DFT results

## ordered MnZr0.5Ti0.5O3 [R3, No. 146], (0001)-plane biaxial strain: +1.5%, cell clamped out of plane
DFT-PBE results
largest atomic spin magnetic moment: 4.727 Bohr magnetons

## Mn3Cd3O8 [C2/m], +1.5% uniaxial strain along [010], other dimensions held
DFT-PBEsol results
largest atomic spin magnetic moment: 3.603 Bohr magnetons
elastic strain energy: 0.497 meV/atom
tension-positive uniaxial stress: 1.062 GPa

## niobium molybdenum oxide (NbMoO5) [Amm2, No. 38], (010) biaxial strain, ε = +2%
DFT-PBEsol results
remark: doubtful
largest atomic spin magnetic moment: 0.000 Bohr magnetons
elastic strain energy: 12.23 meV/atom

## sodium iron oxide (NaFeO2) [R-3m, No. 166], collinear AFM, moments changing sign from one (11-20) plane to the next
rev-vdW-DF2 results
largest atomic spin magnetic moment: 0.987 Bohr magnetons
measured: NaFeO2 (β, Pna21): ordered moment 4.2 μB (for Fe, 290 K)

## nickel vanadium fluoride (NiVF5) [C2/c, No. 15]
PBE+U results
largest atomic spin magnetic moment: 1.920 Bohr magnetons

## manganese silver oxide (Mn8AgO13) [R-3, No. 148]
PBE+U results
largest atomic spin magnetic moment: 4.040 Bohr magnetons

## lithium manganese vanadium oxide (Li2MnV3O8) [R3m, No. 160], under 8 GPa
PW91 results
largest atomic spin magnetic moment: 4.167 Bohr magnetons

## Cu6FeGeS8 [F-43m, No. 216], under 10 GPa
DFT-PBEsol results
remark: doubtful
largest atomic spin magnetic moment: 1.290 Bohr magnetons

## O3-KCrS2, (0001) biaxial strain, ε = -3.6%
PBEsol+U results
largest atomic spin magnetic moment: 3.044 Bohr magnetons
measured: unstrained KCrS2 (R-3m): ordered moment 3.04 μB (for Cr, powder neutron diffraction)

## rutile MoO2 [P4_2/mnm, No. 136]
hybrid DFT (HSE06) results
largest atomic spin magnetic moment: 1.201 Bohr magnetons

## Cr2As2O7 [C2/m]
PBE+U results
largest atomic spin magnetic moment: 3.750 Bohr magnetons

## cesium vanadium tungsten oxide (CsVWO6) [Imma, No. 74]
DFT (r2SCAN) results
largest atomic spin magnetic moment: 0.000 Bohr magnetons

## Sc4Fe4Ge7 [Fmmm]
DFT-PBE results
largest atomic spin magnetic moment: 1.560 Bohr magnetons

## lanthanum chromium oxide (LaCrO3) [R-3c, No. 167], +1.5% [0001] uniaxial strain, lateral dimensions fixed
DFT-PBEsol results
largest atomic spin magnetic moment: 2.546 Bohr magnetons
elastic strain energy: 2.140 meV/atom
tension-positive uniaxial stress: 4.394 GPa
measured: unstrained LaCrO3 (orthorhombic perovskite, Pnma): ordered moment 2.5 μB (for Cr, neutron diffraction)

## MnNi2V3O9 [Cmc21]
DFT (r2SCAN) results
largest atomic spin magnetic moment: 3.750 Bohr magnetons

## silver titanium manganese fluoride (Ag6Ti2MnF18) [P-3m1, No. 164]
PBE+U results
largest atomic spin magnetic moment: 3.050 Bohr magnetons

## CdMnSeTe [Cm, No. 8], (001) biaxial strain, ε = -1.5%
DFT (LDA) results
largest atomic spin magnetic moment: 4.729 Bohr magnetons

## potassium thallium chromium oxide (KTlCrO3) [Cmcm, No. 63]
PBE+U results
largest atomic spin magnetic moment: 2.040 Bohr magnetons

## potassium sodium manganese oxide (KNaMnO2) [Cccm, No. 66]
DFT (r2SCAN) results
largest atomic spin magnetic moment: 4.300 Bohr magnetons

## europium indium silicide (EuIn2Si2) [P4mm, No. 99], constrained to the CaIn2Si2 lattice
DFT-PBE results
largest atomic spin magnetic moment: 6.757 Bohr magnetons

## corundum V2O3 [R-3c, No. 167], (0001) biaxial strain, ε = +1.5%
DFT-PBE results
largest atomic spin magnetic moment: 0.930 Bohr magnetons
measured: unstrained V2O3 (R-3c): ordered moment 1.2 μB (for V)

## NiBr2 [R-3m]
r²SCAN+rVV10 results
largest atomic spin magnetic moment: 1.506 Bohr magnetons
measured: ordered moment 2 μB (for Ni)

## BaCr2P4O14 [P-1, No. 2]
DFT (r2SCAN) results
largest atomic spin magnetic moment: 2.870 Bohr magnetons

## cubic Laves phase Be2Ti, under 9 GPa
hybrid DFT (HSE06) results
largest atomic spin magnetic moment: 0.918 Bohr magnetons

## NaNiO2 [P21/c]
AM05 results
largest atomic spin magnetic moment: 0.705 Bohr magnetons
measured: NaNiO2 (monoclinic Jahn-Teller distorted layered structure, C2/m): ordered moment 1 μB (powder, for Ni, neutron diffraction)

## hafnium titanium vanadium oxide (HfTi2VO8) [P2, No. 3], (010)-plane biaxial strain: +1.6%, cell clamped out of plane
hybrid DFT (HSE06) results
largest atomic spin magnetic moment: 0.784 Bohr magnetons

## lithium manganese fluoride (Li2MnF5) [C2/c, No. 15], under uniaxial strain of +2% in the [010] direction
TPSS results
remark: not the ground state
largest atomic spin magnetic moment: 3.193 Bohr magnetons

## lanthanum cobalt copper antimonide (La2CoCuSb4) [P-4m2, No. 115]
DFT-PBEsol results
remark: doubtful
largest atomic spin magnetic moment: 0.684 Bohr magnetons

## RbCeOSe [Pmm2, No. 25]
DFT (r2SCAN) results
largest atomic spin magnetic moment: 0.859 Bohr magnetons

## AgV5O8 [Pmna]
PBE+U results
largest atomic spin magnetic moment: 1.950 Bohr magnetons

## magnesium manganese zinc oxide (Mg3MnZn2O6) [P3m1, No. 156], P3m1-ordered, unlike-pair fraction 25%
hybrid DFT (HSE06) results
remark: not the ground state
largest atomic spin magnetic moment: 4.010 Bohr magnetons

## CdCl2-type NiCl2, under 3 GPa
PBE+D3(BJ) results
largest atomic spin magnetic moment: 1.430 Bohr magnetons
measured: NiCl2 (CdCl2 type, R-3m) at ambient pressure: ordered moment 2.11 μB (for Ni)